Q: What does r²SCAN give for Na₅PO₄Te in P4/nmm, tetragonal?
A: The atomic volume is 19 Å³ per atom.

Q: What does PET-MAD-S 1.6 (machine-learned potential) give for Cs2PbCl2Br2 in I4/mmm?
A: The atomic volume is 41 Å³ per atom.

Task: estimate the PBEsol result for ScZnIn in P6̄2m, hexagonal.
Answer: atomic volume 19 Å³ per atom

Task: estimate the HSE06 result for Pb₄STe₂Se in C2/m, monoclinic.
Answer: atomic volume 31 Å³ per atom

Q: What does MACE-MPA-0+D3(BJ) (machine-learned potential) give for Mg2Al3GaTe8 in C2?
A: The atomic volume is 32 Å³ per atom.

Task: estimate the PBEsol result for Ga₂SeTe₂ in Cc, monoclinic.
Answer: atomic volume 29 Å³ per atom

Task: estimate the EAM (force field) result for MoPt₄ in I4/m, tetragonal.
Answer: atomic volume 15 Å³ per atom

Task: estimate the SevenNet-l3i5 (machine-learned potential) result for Sn2Ni4SeS5 in Cm (remark: doubtful: it relaxed to a cell whose proportions differ from the given one's by over 8%).
Answer: atomic volume 19 Å³ per atom

Q: What does PET-MAD-S 1.6+D3(BJ) (machine-learned potential) give for Ga6AlInSe4S4 in Cm?
A: The atomic volume is 24 Å³ per atom.

Task: estimate the PBEsol result for MgAgZn₂ in I4̄m2, tetragonal.
Answer: atomic volume 16 Å³ per atom

Task: estimate the PET-OMat-S (machine-learned potential) result for CaY₅Se₆ in C2/m, monoclinic.
Answer: atomic volume 24 Å³ per atom

Task: estimate the BEEF-vdW result for Be₄B in P4/nmm, tetragonal.
Answer: atomic volume 8 Å³ per atom
In experiments on Be4B (P4/nmm), the volume is 8.00 Å³/atom (diffraction).

Task: estimate the r²SCAN result for FeTaNbO6 in Cm.
Answer: atomic volume 12 Å³ per atom

Task: estimate the HSE06 result for Ca₃ZnN in Pm3̄m, cubic.
Answer: atomic volume 23 Å³ per atom

Task: estimate the r2SCAN+D3(BJ) result for KOsOCl₄ in P1̄, triclinic.
Answer: atomic volume 22 Å³ per atom

Q: What does PBEsol give for KV₂Br₂Cl₄ in C2, monoclinic?
A: The atomic volume is 27 Å³ per atom.